Task: estimate the SevenNet-l3i5 (machine-learned potential) result for monoclinic Ga2In2P3Sb (No. 8).
Answer: Debye temperature (elastic) 285.7 K

Q: What does PET-OMat-S (machine-learned potential) give for cubic H3KTi (No. 221) (remark: not the ground state)?
A: The Debye temperature (elastic) is 484.1 K.

Q: What does PBEsol give for CuPt-ordered AlInP2?
A: The Debye temperature (elastic) is 374.5 K.

Task: estimate the PBEsol result for monoclinic O4SiZr (No. 3).
Answer: Debye temperature (elastic) 257.1 K
As measured, O4SiZr (zircon, metamict) has a Debye temperature of 607.5 K (single crystal, 298 K, from elastic constants, metamict (radiation-damaged), another sample, Hill average, ultrasonic pulse).

Task: estimate the CHGNet 0.3.0 (machine-learned potential) result for zinc-blende ClCu (No. 216) (initial symmetry R3m).
Answer: Debye temperature (elastic) 142.9 K
As measured, it has a Debye temperature of 180.4 K (from elastic constants).

Q: What does PBEsol give for monoclinic H2NaO3PTe (No. 8)?
A: The Debye temperature (elastic) is 259.5 K.

Q: What does r2SCAN give for wurtzite AlAs?
A: The Debye temperature (elastic) is 400.9 K.
When AlAs (sphalerite, F-43m) is measured, the Debye temperature is 417 K.

Task: estimate the PBEsol result for tetragonal HfO6Pb2Ti (No. 99) (remark: doubtful).
Answer: Debye temperature (elastic) 332.1 K

Q: What does PBEsol give for tetragonal C2TaW (No. 123)?
A: The Debye temperature (elastic) is 567.7 K.

Task: estimate the vdW-DF result for bcc Sb.
Answer: Debye temperature (elastic) 149.8 K
In experiments on Sb (R-3m), the Debye temperature is 204 K (calorimetric, heat capacity fit).

Q: What does PBEsol give for orthorhombic FNa2S2Y (No. 65) (lattice fixed to that of Na2YSe2F)?
A: The Debye temperature (elastic) is 335.1 K.

Task: estimate the Tersoff (force field) result for monoclinic Ge3Si7 (No. 8).
Answer: Debye temperature (elastic) 487.0 K

Q: What does LDA give for γ-Ni?
A: The Debye temperature (elastic) is 523.6 K.
As measured, it has a Debye temperature of 450 K (face-centered cubic, calorimetric, low-temperature specific heat).

Task: estimate the PBEsol result for TiO2-II (Pbcn).
Answer: Debye temperature (elastic) 693.8 K
In experiments on TiO2 (rutile, P42/mnm), the Debye temperature is 780.1 K (298 K, from elastic constants, Hill average of single-crystal elastic constants, ultrasonic pulse).

Task: estimate the PBEsol result for trigonal BaK2MgO8P2 (No. 164).
Answer: Debye temperature (elastic) 498.4 K

Task: estimate the PBEsol result for orthorhombic AgBiClP (No. 31).
Answer: Debye temperature (elastic) 191.6 K

Task: estimate the r2SCAN result for tetragonal Cd2HgSSe2 (No. 119).
Answer: Debye temperature (elastic) 174.4 K

Q: What does PBEsol+U give for TaSbO5 (Amm2)?
A: The Debye temperature (elastic) is 409.0 K.

Q: What does PBE give for trigonal CdHgS3Zn (No. 156)?
A: The Debye temperature (elastic) is 219.3 K.

Task: estimate the PBE result for tetragonal C2TaTi (No. 123).
Answer: Debye temperature (elastic) 696.3 K

Task: estimate the PET-MAD-S 1.6 (machine-learned potential) result for orthorhombic C3Si2Sn (No. 44).
Answer: Debye temperature (elastic) 785.8 K

Q: What does PET-OMat-S (machine-learned potential) give for tetragonal CrSi2 (No. 139)?
A: The Debye temperature (elastic) is 814.6 K.
Experimentally, CrSi2 (P6222) has a Debye temperature of 793 K (single crystal, from elastic constants, from the single-crystal elastic constants of Nakamura).

Q: What does PBEsol give for tetragonal I2Li4PbSe2 (No. 123)?
A: The Debye temperature (elastic) is 176.2 K.

Task: estimate the PBEsol result for orthorhombic Al4AsP3 (No. 38) (lattice fixed to that of Ga4P3As).
Answer: Debye temperature (elastic) 482.9 K